crystal & symmetry & system & method & remark & electron affinity [eV] & observed \\
\hline
KGaF4 & I-4m2 & (100) surface, 14.9 Å film & PBEsol & - & 3.86 & - \\
Ge$_{3}$MgO$_{4}$ & - & sheet & SCAN & doubtful & 3.09 & - \\
potassium hexafluorotitanate & P$\bar{3}$m1, no. 164 & (10$\bar{1}$0) facet, film 9.9 angstroms in thickness & r²SCAN & - & 2.39 & - \\
ordered Cd$_{0.5}$Hg$_{0.5}$S & P3m1, no. 156 & (11$\bar{2}$0) facet, film 6.2 angstroms in thickness & vdW-DF-cx & - & 4.36 & - \\
zinc-blende CuCl & F-43m & (110) surface, 11.2 Å film & LDA & - & 4.23 & - \\
SrCaSTe & R3m & (11-20) surface, 6.6 Å film & PBE & - & 2.75 & - \\
As$_{2}$In$_{3}$P & Imm2, no. 44 & (1 0 0) facet, film 6.4 angstroms in thickness & PBEsol & - & 4.60 & - \\
MgS$_{3}$Zn$_{2}$ & Cc, no. 9 & (0 1 0) facet, film 17.2 angstroms in thickness & LDA & - & 3.65 & - \\
Si$_{2}$Sn & I$\bar{4}$m2, no. 119 & (1 0 0) facet, d$_{slab}$ = 8.3 Å, hydrogen termination & PBE & - & 3.71 & - \\
PbSe & Cmcm & sheet, 3 layers & HSE06@PBE & - & 3.33 & PbSe (Fm-3m): electron affinity = 4.2 eV \\
B$_{2}$NP & P3m1, no. 156 & (11$\bar{2}$0) facet, film 4.3 angstroms in thickness & PBEsol & - & 5.30 & - \\
S$_{6}$Sn$_{2}$Zr & - & sheet & HSE06 & - & 5.39 & - \\
Ag$_{2}$O$_{4}$SnZn & C2/m, no. 12 & (0 1 0) facet, film 6.4 angstroms in thickness & PBE & - & 4.97 & - \\
TaVO5 & P21/m & sheet, 2 layers & PBE & - & 6.84 & - \\
GaAlO3 & R3c & (11-20) surface, 7.4 Å film & PBE & - & 4.89 & - \\
MoSeTe & P6$_{3}$mc, no. 186 & sheet, layer count 2 & rSCAN & doubtful & 3.51 & - \\
AlAs$_{3}$GaIn & Imm2, no. 44 & (1 0 0) facet, film 4.1 angstroms in thickness & LDA & - & 3.75 & - \\
hexagonal molybdenum ditelluride & - & sheet, 1 layer thick & PBE & - & 3.74 & MoTe2 (P63/mmc): electron affinity = 4.14 eV (film, 5.6 nm, UPS valence edge combined with the Tauc gap) \\
Mo$_{4}$SSe$_{3}$Te$_{4}$ & - & sheet & PBE+SOC & doubtful & 3.53 & - \\
MoSTe & Cm, no. 8 & sheet, 1 layer thick & PBE+D3(BJ) & - & 3.88 & - \\
Br$_{6}$CrTi & - & sheet & PBEsol & - & 4.91 & - \\
CuScTe$_{2}$ & P3m1, no. 156 & (11$\bar{2}$0) facet, film 4.2 angstroms in thickness & RPBE & - & 3.77 & - \\
Mg4ZnO5 & C2/m & (100) surface, 12.9 Å film & PBEsol & - & 4.04 & - \\
lanthanum lutetium oxide & P3m1, no. 156 & (11$\bar{2}$0) facet, film 5.6 angstroms in thickness & HSE06@PBE & - & 1.29 & - \\
HgMg$_{3}$STe$_{3}$ & P3m1, no. 156 & (11$\bar{2}$0) facet, film 4.5 angstroms in thickness & PW91 & - & 2.86 & - \\
AgLiTe & F$\bar{4}$3m, no. 216 & (1 1 0) facet, film 4.6 angstroms in thickness & HSE06@PBE & - & 2.61 & - \\
HgZnSe2 & R3m & (11-20) surface, 6.3 Å film & PBE & - & 4.41 & - \\
MgSe$_{3}$Zn$_{2}$ & P3m1, no. 156 & (11$\bar{2}$0) facet, film 4.1 angstroms in thickness & PBEsol & - & 3.44 & - \\
cadmium oxide & F$\bar{4}$3m, no. 216 & (1 1 0) facet, film 5.5 angstroms in thickness & RPBE+D3 & - & 4.54 & - \\
scandium tantalate & I$\bar{4}$m2, no. 119 & (1 0 0) facet, film 7.8 angstroms in thickness & PBEsol & - & 3.66 & - \\
anti-CdCl2-type cesium oxide & - & (11$\bar{2}$0) facet, film 18.6 angstroms in thickness & BLYP & - & 0.52 & Cs2O (R-3m): electron affinity = 0.6 eV (approximate) \\
ScAlSe3 & P3m1 & sheet, 1 layer & HSEsol & doubtful & 3.07 & - \\